Computed values

rutile-type ruthenia by PET-OMat-S (machine-learned potential) → B$_0$ 258 GPa; vs experimental value: bulk modulus = 270 GPa (rutile, isothermal)
Cu2AsCl (P3m1), +1% biaxial strain in the (0001) plane by DFT-PBEsol → strain along the (0001) plane normal -0.773 %
copper (I4/mmm) by EAM (force field) (remark: doubtful: it relaxed to a cell whose proportions differ from the given one's by over 8%) → B$_0$ 126 GPa; vs experimental value: Cu (Fm-3m): bulk modulus = 131 GPa
Cu2ZnSnO4 (P-3m1), -1.5% biaxial strain in the (0001) plane by SevenNet-0 (machine-learned potential) → cell volume per atom 13 A^3/atom
Fe$_6$Al$_2$SnSi$_3$ (P3m1) by r2SCAN+rVV10 → net spin moment 0.8 Bohr magnetons per atom
Ba3CaSb2O (P4/mmm) by DFT-r2SCAN (remark: doubtful) → density of states N(E) averaged over approximately E$_F$ ± 0.2 eV 0.086 states/eV per atom
GeSi4C5 (P3m1) by DFT-PBEsol → average electron effective mass 0.34 m_e
cobalt blue (CoAl$_2$O$_4$), lattice parameters set to CoFe$_2$O$_4$ values by DFT-PBEsol (remark: doubtful) → largest atomic spin magnetic moment 2.321 Bohr magnetons; vs experimental value: unstrained CoAl2O4 (spinel, Fd-3m): ordered moment = 2.4 μB (powder, for Co, 1.6 K, zero-field 59Co NMR with measured hyperfine coupling)
AuGaTe$_2$ (P$\bar{3}$m1), lattice parameters set to AuAlTe$_2$ values by DFT-r2SCAN → mean nearest-neighbor separation 2.901 Å, mean distance between the gallium site and the 6 closest atoms 2.923 Å
Sb$_2$SeTe$_2$, 2D slab, biaxial strain ε$_∥$ = +1.5% by DFT-PBEsol (remark: doubtful) → IP 5.0 eV
wurtzite copper monochloride, [1$\bar{1}$00] axis strained uniaxially by +0.8% by r2SCAN+D3(BJ) → direction-averaged hole mass m$_h$ (harmonic mean) 1.151 m_e, strain energy per atom 0.096 meV/atom, σ (uniaxial, tension positive) 0.191 GPa; vs experimental value: unstrained CuCl (F-43m): hole mass = 1.8 m_e (single crystal)
In$_2$Ga$_6$Se$_5$S$_3$ (P3m1), -2.25% isotropic strain within the (0001) plane by PET-OMat-S+D3(BJ) (machine-learned potential) → cell volume per atom 24 A^3/atom
scandium orthoniobate (P$\bar{4}$m2) by DFT-PBEsol (remark: doubtful) → average electron effective mass 0.59 m_e
simple cubic germanium (Pm$\bar{3}$m) by DFT-PBE → B$_0$ 69 GPa; vs experimental value: Ge (Fd-3m): bulk modulus = 77 GPa (experimental reference value)
InAlNSb (P-4m2) by DFT-PBEsol → cell volume per atom 20 A^3/atom
NbZrC$_2$ (P4/nmm) by SevenNet-l3i5 (machine-learned potential) (remark: without LO-TO splitting) → highest phonon wavenumber at q = 0 (without LO–TO splitting) 619 cm^-1
YbMn$_2$Sb$_2$ (P$\bar{3}$m1) by SevenNet-l3i5 (machine-learned potential) → cell volume per atom 26 A^3/atom; vs experimental value: volume = 26.35 Å³/atom (diffraction)
Pb$_2$CGe (R3m) by DFT-PBE → mass density 7.921 g/cm3, mean nearest-neighbor separation 2.451 Å, cell length a 4.126 Å, cell length c 21.29 Å, average Pb-site bond length (first coordination sphere) 2.432 Å
Hf$_4$CN$_3$ (Pm$\bar{3}$m), -1% isotropic strain within the (001) plane by DFT-r2SCAN → cell volume per atom 12 A^3/atom
TiZr$_5$N$_6$ (P$\bar{6}$m2) by DFT-PBEsol → E$_f$ -1.9 eV atom⁻¹
ordered InTe$_{0.5}$S$_{0.5}$ (Fmmm) by mBJ → theoretical bandgap energy 0.4 eV
zinc monoselenide, pressure: 3 GPa by DFT-PBE → cell length a 5.649 Å, mass density 5.319 g/cm3, mean nearest-neighbor separation 2.446 Å, mean distance between the selenium site and the 4 closest atoms 2.446 Å; vs experimental value: ZnSe (F-43m) at ambient pressure: a = 5.671 Å (300 K), density = 5.27 g/cm³ (Irtran 4)
lanthanum stannate pyrochlore, -1.5% isotropic strain within the (001) plane by DFT-PBEsol → theoretical bandgap energy 2.9 eV; vs experimental value: unstrained La2Sn2O7 (pyrochlore, Fd-3m): band gap = 4.3 eV
Sr$_2$TiSnO$_6$ (I4/m), [001] axis strained uniaxially by +1% by rigid-ion Morse (force field) (remark: doubtful) → strain energy per atom 0.758 meV/atom, σ (uniaxial, tension positive) 1.849 GPa